Simulation summary

crystal & symmetry & system & theory & remark & result & experiment \\
\hline
FeO$_{5}$TiV & Cm, #8 & - & PET-OMat-S (machine-learned potential) & - & average volume per atom 12 Å³/atom & - \\
pyrite-type SnO2 & Pa-3 & - & rigid-ion Morse (force field) & - & longitudinal wave velocity of the polycrystalline aggregate 7.319 km/s; polycrystalline shear wave velocity 4.148 km/s; Debye temperature from elastic constants 615.4 K & SnO2 (P42/mnm): longitudinal speed of sound 7.046 km/s (single crystal, Voigt-Reuss-Hill average of ultrasonic elastic constants), Debye temperature 570 K; SnO2 (rutile, P42/mnm): transverse speed of sound 3.818 km/s (298 K, Hill average from single-crystal constants, ultrasonic pulse) \\
O$_{6}$PbSnSrTi & I$\bar{4}$, #82 & -0.75% biaxial strain parallel to (100) & DFT (PBE) & - & direction-averaged hole mass m$_{h}$ (harmonic mean) 1.274 m₀ & - \\
Al$_{3}$Ti & Cmmm, #65 & - & optB88-vdW & - & density of electronic states g(E) within roughly 0.2 eV on either side of the Fermi level 0.562 states/eV per atom; average Fermi velocity 4.575 10⁵ m/s & - \\
cubic Br$_{6}$K$_{2}$Se & - & - & r²SCAN+rVV10 & doubtful: it includes the strain energy of another functional's geometry & heat of formation -1.2 eV atom⁻¹ & - \\
As$_{5}$GaIn$_{4}$ & Imm2, #44 & - & HSE06 hybrid DFT & - & calculated E$_{g}$ (direct) 0.494 eV & In0.8Ga0.2As (alloy, zinc blende, F-43m): band gap 0.52 eV (film, 300 K, photoluminescence) \\
BiCuS$_{3}$ & R$\bar{3}$c, #167 & 6 GPa & DFT (PBEsol) & - & calculated density 6.835 g/cc; average nearest-neighbour interatomic distance 2.270 angstrom; average first-shell bond length around the S site 2.143 angstrom & - \\
Nd2Fe12As4P3 & P-6 & - & DFT (PBE) & 4f levels left out & calculated k-mesh bandgap (can be wider than the actual bandgap, values under 0.1 eV given as 0) 0.00 eV & - \\
SSeW & P$\bar{3}$m1, #164 & -1.2% biaxial strain parallel to (0001) & PBE+D3(BJ) & - & strain energy E$_{s}$ 4.706 meV atom⁻¹; avg. in-plane stress (+ = tension) -3.342 GPa & - \\
Ga8PAs6Sb & Pmm2 & - & DFT (PBEsol) & - & m$_{e}$* 0.03 m₀ & - \\
SnSb2Te4 & - & sheet & HSE06@PBE & - & calculated E$_{g}$ (direct) 1.039 eV & - \\
Sb$_{2}$SeTe$_{2}$ & - & freestanding sheet & DFT (PBEsol) & - & frequency of the lowest Γ-point optical mode (negative values denote imaginary frequencies) 50.55 cm-1 & - \\
rutile-type O$_{2}$Si & - & - & DFT (PBEsol) & - & elastic stiffness coefficient c$_{13}$ 178.2 GPa; elastic stiffness coefficient c$_{33}$ 685.3 GPa; elastic stiffness coefficient c$_{44}$ 233.9 GPa; Poisson's ratio from the Hill-averaged bulk and shear moduli 0.293; longitudinal wave velocity of the polycrystalline aggregate 10.54 km/s & C13 204 GPa (stishovite, Brillouin scattering), C33 776 GPa (stishovite (rutile structure), 298 K), C44 252 GPa (stishovite (rutile structure), 298 K), Poisson's ratio 0.217 (stishovite), longitudinal speed of sound 11.7 km/s (stishovite, 298 K, isotropic average from elastic moduli) \\
orthorhombic MgN$_{2}$Si & Pna2$_{1}$, #33 & -1% biaxial strain parallel to (010) & DFT (PBEsol) & without LO-TO splitting & ω$_{max}$(Γ) 957 cm-1 & unstrained MgN2Si (wurtzite-derived orthorhombic, Pna21): highest zone-centre phonon 1026 cm⁻¹ (powder, Raman) \\
O$_{4}$ScTa & I$\bar{4}$m2, #119 & - & DFT (PBE) & - & frequency of the lowest Γ-point optical mode (negative values denote imaginary frequencies) 97.23 cm-1; direction-averaged optical dielectric constant 4.751; n$_{∞}$ (orientational average) 2.180; optical anisotropy Δn (n$_{e}$ − n$_{o}$) -0.086 & - \\
CrFeNiPt & Pmm2, #25 & +1.5% biaxial strain parallel to (100) & DFT (PBEsol) & - & average volume per atom 12 Å³/atom & - \\
AlV$_{2}$ & P4$_{2}$/mnm, #136 & - & DFT (PBE) & - & elastic stiffness coefficient c$_{33}$ 271.5 GPa; elastic stiffness coefficient c$_{44}$ 77.83 GPa & - \\
FeCo2PtB4 & Pm & - & r2SCAN meta-GGA & doubtful: it includes the strain energy of another functional's geometry & heat of formation -0.1 eV atom⁻¹ & - \\
BiGe$_{2}$LiO$_{6}$ & P4/mmm, #123 & 12 GPa & DFT (PBE) & - & relative volume change -5.848 % & - \\
Ni3Cu3Sn2 & Pm & - & RPBE & doubtful: it includes the strain energy of another functional's geometry & heat of formation 0.0 eV atom⁻¹ & - \\
BaCaCu2O4 & Amm2 & - & DFT (PBE) & - & average volume per atom 15 Å³/atom & - \\
AlGa$_{5}$P$_{6}$ & C222, #21 & -2.4% biaxial strain parallel to (001) & GFN1-xTB (tight binding) & - & average volume per atom 22 Å³/atom & - \\
B$_{2}$F$_{8}$LiNa & Amm2, #38 & - & PET-MAD-S 1.6 (machine-learned potential) & - & average volume per atom 11 Å³/atom & - \\
SiGe5 & I-4m2 & at 4.5 GPa & GFN1-xTB (tight binding) & - & average volume per atom 23 Å³/atom & - \\